- TiTaNb2Ge2 in P4mm: r²SCAN-L atomic volume 17.1 A^3/atom
- TiW2Ru in Immm: r²SCAN+rVV10 atomic volume 15.1 A^3/atom
- In2Ga2PAs3 in P3m1, +3.6% [0001] uniaxial strain: vdW-DF3-opt2 atomic volume 25.9 A^3/atom
- PdS2Cl6 in P-1, at p = 3 GPa: r²SCAN+D3(BJ) (remark: doubtful: it relaxed to a cell whose proportions differ from the given one's by over 8%) atomic volume 21.9 A^3/atom
- BaSrNb2O6 in Fm-3m: PET-OMat-S (machine-learned potential) atomic volume 14.0 A^3/atom
- Ba4Se3Te in I4/mmm, +0.5% uniaxial strain along [110]: DFT (PBEsol) atomic volume 36.9 A^3/atom
- Ge in P43212, +1.5% biaxial strain in the (001) plane: Tersoff (force field) atomic volume 22.1 A^3/atom; vs experimental value: unstrained Ge (P43212): volume 20.45 Å³/atom (diffraction)
- LuTlSe2 in R-3m: DFT (PBEsol) atomic volume 26.8 A^3/atom
- ZrNbMoRu in F-43m: DFT (r2SCAN) atomic volume 16.9 A^3/atom
- WCo8 in I4/mmm: DFT (r2SCAN) (remark: doubtful) atomic volume 11.3 A^3/atom
- Sc2CoPd in P4/mmm: DFT (r2SCAN) atomic volume 16.7 A^3/atom
- CaRuNiGa2 in I-4m2: DFT (r2SCAN) atomic volume 17.5 A^3/atom
- CaPd2AsP3 in Imm2, -1.2% biaxial strain parallel to (001): HSE12 atomic volume 19.3 A^3/atom
- ZrV4W in F-43m: TM atomic volume 15.1 A^3/atom
- Fe2CoPb in F-43m: PET-OMat-S (machine-learned potential) atomic volume 14.2 A^3/atom
- TaCoIr2 in I-4m2: hybrid DFT (HSE06) atomic volume 13.9 A^3/atom